Calculated properties

Calculations on Sc2Ni12P7 (P-6) with PBE yield a lattice constant a of 8.975 Å and a lattice constant c of 3.595 Å. Experiment gives it a = 9.074, c = 3.592 Å (295 K, diffraction).
With r²SCAN+rVV10, we obtain for Ge2BiSb3Se8 (Pm) a volume of 27.3 Å³ per atom.
With PBE, we obtain for tin rhenium sulfide (SnReS4) (P2/m, #10) (remark: doubtful: it includes the strain energy of another functional's geometry) a formation energy of -0.23 eV per atom.
With PBE, we obtain for ruthenium nickel silicide (RuNi3Si4) (Pm, #6) (remark: doubtful: it includes the strain energy of another functional's geometry) a formation energy of -0.53 eV per atom.
With LAK, we obtain for magnesium zinc oxide (MgZnO2) (P3m1, #156) (P3m1-type order, 17% pairs of dissimilar atoms) (remark: doubtful: it includes the strain energy of another functional's geometry) an energy relative to the P3m1 order with 33% unlike pairs of 1.380 meV/atom.
With HSE03, we obtain for TiSi2C3 (P63mc, #186) a calculated smallest direct gap of 1.761 eV.
With LAK, we obtain for Ti2PbSiO6 (P4mm, #99) a hole mass (harmonic mean over directions) of 0.788 m_e.
Calculations on potassium tantalum niobium oxide (K2TaNbO6) (P4/mmm, #123) with r2SCAN yield a volume of 12.7 Å³ per atom.
Calculations on MoSSe (P-6m2, #187) with PBEsol (remark: doubtful: it includes the strain energy of another functional's geometry) yield a formation energy of -0.84 eV per atom.
With LDA, we obtain for a sheet of Sn2GeTe4Se2 a work function of 5.53 eV.
With PBE, we obtain for HfTi3Si2Ge2 (Pm) a lattice constant a of 5.146 Å, a lattice constant b of 3.735 Å, a lattice constant c of 6.728 Å, a density of 6.722 g/cm³, a mean distance to the nearest neighbour of 2.562 Å and a β of the conventional cell of 90.35 °.
Calculations on indium gallium arsenide (In2GaAs3) (P3m1, #156) with PET-OMAD-S (machine-learned potential) yield a formation energy of -0.21 eV per atom.
Calculations on lead mercury iodide (PbHgI4) (R-3m, #166) with HSE06 yield a calculated band gap of 1.93 eV.
Calculations on orthorhombic perovskite lanthanum yttrium oxide (starting from the orthorhombic Pnma phase) with HSE06@PBE yield a calculated smallest direct gap of 7.200 eV.
Calculations on perovskite barium stannate (+1% axial strain in the [001] direction) with PBEsol yield a volume of 14.1 Å³ per atom. As measured, unstrained BaSnO3 (Pm-3m) has a volume of 13.87 Å³/atom (diffraction).
With PBE, we obtain for ZrSiC2 (P3m1, #156) (remark: without LO-TO splitting) a highest zone-center phonon frequency of 828 cm⁻¹.